Relaxed structures from a DFT study of Co on Cd's site in CdSe (P63mc)

They can include metastable forms and reference structures, such as a clean host or a free molecule. Learned potentials proposed many of the starting structures, and made any amorphous part.

A periodic cell (Cd23CoSe24, charge +3, net moment 2 μB), relaxed in DD-RSH-CAM:
48
Lattice="8.6326 0 -7.0431 -4.3163 7.476 -7.0431 4.3163 7.476 7.0431" pbc="T T T"
Se 4.297 4.989 -7.932
Se 2.146 8.741 -7.949
Se 6.467 8.702 -7.946
Cd 6.51 6.187 -7.093
Cd 2.152 6.255 -7.054
Cd 4.323 9.969 -7.052
Cd 4.354 2.498 -7.038
Cd -2.183 6.281 -7.03
Se 8.632 2.484 -4.524
Se 4.298 2.485 -4.392
Se -2.146 6.224 -4.386
Se 2.151 6.217 -4.405
Se 6.483 6.223 -4.437
Se 0 9.972 -4.423
Se 4.319 9.968 -4.403
Se 8.652 9.958 -4.406
Se 6.476 13.707 -4.424
Cd 6.487 1.25 -3.557
Cd 8.627 4.944 -3.555
Cd -2.177 8.735 -3.554
Cd 2.125 1.258 -3.48
Cd 0.004 4.944 -3.503
Cd 4.321 4.982 -3.535
Cd 2.148 8.707 -3.538
Cd 6.481 8.701 -3.543
Cd 10.807 8.723 -3.489
Cd 8.623 12.448 -3.535
Cd 0.002 12.453 -3.526
Cd 4.311 12.463 -3.53
Se 0.024 4.852 -0.853
Se 4.323 5.001 -0.888
Se 8.647 4.99 -0.905
Se 2.15 8.694 -0.893
Se 6.5 8.737 -0.895
Se 0.003 12.45 -0.879
Se 4.287 12.486 -0.882
Se 2.05 1.319 -0.836
Se 10.891 8.792 -0.84
Cd 4.319 9.975 -0.059
Co 0.001 2.494 0.001
Cd 4.289 2.505 -0.033
Cd 2.146 6.199 0.005
Cd 6.498 6.246 -0.003
Cd 10.804 6.27 -0.035
Cd 0.003 9.951 -0.01
Se 6.475 6.25 2.642
Se 4.314 9.962 2.602
Se 2.16 6.236 2.655

A periodic cell (Cd23CoSe24, charge +1, net moment 4 μB), relaxed in DD-RSH-CAM with forces of up to 0.11 eV/Å left:
48
Lattice="8.6326 0 -7.0431 -4.3163 7.476 -7.0431 4.3163 7.476 7.0431" pbc="T T T"
Se 4.288 4.984 -7.918
Se 2.142 8.733 -7.942
Se 6.463 8.701 -7.942
Cd 6.49 6.193 -7.072
Cd 4.361 2.488 -7.017
Co 8.629 2.489 -7.02
Cd 2.142 6.247 -7.036
Cd -2.18 6.266 -7.014
Cd 8.631 9.943 -7.037
Cd 4.312 9.972 -7.042
Se 8.636 2.495 -4.51
Se 4.299 2.482 -4.368
Se -2.135 6.218 -4.366
Se 2.142 6.225 -4.39
Se 6.473 6.237 -4.419
Se 0.01 9.97 -4.412
Se 4.321 9.971 -4.395
Se 8.656 9.958 -4.39
Se 6.477 13.705 -4.416
Cd 6.502 1.258 -3.551
Cd 8.627 4.96 -3.55
Cd -2.176 8.739 -3.552
Cd 2.127 1.257 -3.463
Cd 0.009 4.941 -3.464
Cd 4.315 4.988 -3.522
Cd 2.155 8.716 -3.516
Cd 6.483 8.719 -3.517
Cd 0.003 12.454 -3.519
Cd 4.317 12.469 -3.519
Cd 8.626 12.454 -3.522
Se 4.323 4.996 -0.874
Se 8.65 4.986 -0.899
Se 2.146 8.684 -0.873
Se 6.507 8.732 -0.875
Se 0.006 12.438 -0.87
Se 4.285 12.481 -0.873
Se 2.038 1.301 -0.817
Se 0.003 4.851 -0.818
Se 10.896 8.791 -0.818
Cd 4.277 2.49 -0.026
Cd 2.137 6.189 0.025
Cd 6.491 6.234 0.003
Cd 10.807 6.268 -0.029
Cd 4.32 9.961 -0.041
Se 4.324 9.967 2.598
Se 6.478 6.249 2.655
Se 2.162 6.254 2.676
Cd 2.192 8.744 3.578

A periodic cell (Cd23CoSe24, net moment 3 μB), relaxed in DD-RSH-CAM:
48
Lattice="8.6326 0 -7.0431 -4.3163 7.476 -7.0431 4.3163 7.476 7.0431" pbc="T T T"
Se 4.294 4.977 -7.917
Se 2.139 8.731 -7.932
Se 6.461 8.705 -7.934
Cd 6.479 6.198 -7.068
Cd 4.343 2.488 -7.02
Co 8.625 2.489 -7.029
Cd -2.182 6.249 -7.019
Cd 2.14 6.233 -7.042
Cd 8.627 9.946 -7.041
Cd 4.308 9.963 -7.031
Se 8.639 2.498 -4.512
Se 4.308 2.489 -4.368
Se -2.139 6.226 -4.366
Se 2.149 6.229 -4.39
Se 6.478 6.235 -4.413
Se 0.009 9.972 -4.41
Se 4.323 9.973 -4.386
Se 8.653 9.961 -4.39
Se 6.481 13.71 -4.41
Cd 2.138 1.257 -3.476
Cd 6.501 1.258 -3.544
Cd 0.013 4.959 -3.481
Cd 4.322 4.996 -3.529
Cd 8.633 4.97 -3.544
Cd -2.166 8.74 -3.545
Cd 2.16 8.721 -3.521
Cd 6.49 8.722 -3.523
Cd 0.014 12.458 -3.523
Cd 4.323 12.474 -3.522
Cd 8.633 12.458 -3.526
Se 4.319 4.992 -0.876
Se 8.641 4.982 -0.89
Se 2.145 8.683 -0.874
Se 6.498 8.726 -0.877
Se 0.001 12.441 -0.872
Se 4.288 12.474 -0.875
Se 2.037 1.296 -0.818
Se -0.001 4.855 -0.822
Se 10.891 8.786 -0.821
Cd 4.276 2.491 -0.021
Cd 2.14 6.19 0.023
Cd 6.481 6.231 0.003
Cd 10.802 6.249 -0.022
Cd 4.311 9.96 -0.034
Se 4.324 9.971 2.616
Se 2.166 6.246 2.675
Se 6.481 6.249 2.655
Cd 2.188 8.743 3.562

A periodic cell (Cd23CoSe24, charge -1, net moment 2 μB), relaxed in DD-RSH-CAM:
48
Lattice="8.6326 0 -7.0431 -4.3163 7.476 -7.0431 4.3163 7.476 7.0431" pbc="T T T"
Se 4.297 4.976 -7.921
Se 2.152 8.726 -7.942
Se 6.456 8.706 -7.934
Cd 6.469 6.205 -7.061
Cd 4.344 2.489 -7.024
Cd -2.173 6.227 -7.027
Cd 2.138 6.228 -7.044
Cd 4.307 9.973 -7.021
Cd 8.619 9.953 -7.037
Se 8.647 2.501 -4.532
Se 4.314 2.494 -4.373
Se -2.145 6.232 -4.375
Se 2.149 6.233 -4.391
Se 6.478 6.237 -4.409
Se 0.004 9.972 -4.411
Se 4.322 9.969 -4.38
Se 8.651 9.964 -4.384
Se 6.48 13.716 -4.409
Cd 6.506 1.263 -3.551
Cd 2.155 1.246 -3.493
Cd 0.011 4.975 -3.485
Cd 4.319 5 -3.524
Cd 8.632 4.967 -3.542
Cd -2.17 8.744 -3.542
Cd 2.155 8.724 -3.516
Cd 6.489 8.724 -3.515
Cd 0.009 12.459 -3.526
Cd 4.326 12.469 -3.522
Cd 8.63 12.463 -3.529
Se 4.291 4.979 -0.874
Se 8.638 4.989 -0.893
Se 2.14 8.692 -0.869
Se 6.503 8.716 -0.867
Se -0.004 12.447 -0.875
Se 4.294 12.452 -0.873
Se 2.048 1.291 -0.826
Se 0.002 4.857 -0.826
Se 10.899 8.789 -0.823
Co 0.016 2.49 -0.011
Cd 4.293 2.481 -0.019
Cd 2.13 6.208 0.033
Cd 6.463 6.215 -0.005
Cd 10.799 6.254 -0.019
Cd 4.314 9.943 -0.005
Se 6.482 6.237 2.649
Se 4.333 9.974 2.643
Se 2.161 6.251 2.683
Cd 2.184 8.745 3.565
